{"formula": "cubic indium zinc sulfide", "sg": "Fd-3m", "xc": "r²SCAN+rVV10", "mean atomic volume [Å³/atom]": 21.3, "expt.": "volume = 21.21 Å³/atom (diffraction)"}
{"formula": "Bi3Na", "sg": "Pmmm", "xc": "r²SCAN+rVV10", "formation energy [eV atom⁻¹]": -0.15}
{"formula": "ordered CuAlTe1.5Se0.5", "sg": "C2", "xc": "r²SCAN", "electronic contribution to the dielectric constant from r2SCAN": 8.25}
{"formula": "LiCaPO4", "sg": "P31c", "xc": "GGA-PBEsol", "formation energy [eV atom⁻¹]": -2.77}
{"formula": "(0001)-oriented C2KNb3S2 surface", "sg": "P63/mmc", "xc": "r²SCAN", "surface formation energy [J/m2]": 0.44}
{"formula": "(0 6 1)-oriented BaCu4Te2 surface", "sg": "Cmmm", "xc": "GGA-PBEsol", "surface formation energy [J/m2]": 0.49}
{"formula": "Li10Na2SbSn3", "sg": "P4/mmm", "xc": "r²SCAN, for the best-conducting or the mean polarisation", "lowest plasmon energy for the most conductive or the average polarisation [eV]": 1.87}
{"formula": "ordered Ga0.2Al0.8Sb", "sg": "I-4", "xc": "r²SCAN", "net magnetization [μB/atom]": 0.00}
{"formula": "AuSe2Tl", "sg": "I-42d", "xc": "r²SCAN+rVV10", "mean atomic volume [Å³/atom]": 28.4}
{"formula": "AlCu4S5", "sg": "I-4", "xc": "r²SCAN", "calculated energy band gap [eV]": 0.00}
{"formula": "Ba3CdO12Ti4", "sg": "Im-3m", "xc": "HSE", "net magnetization [μB/atom]": 0.00}
{"formula": "CuIn4Se6", "sg": "P1", "xc": "r²SCAN", "theoretical density [g/cm3]": 5.21, "formation energy ΔEcp relative to the most competing phases [meV/atom]": 31, "cohesive energy Ec [eV atom⁻¹]": 3.22}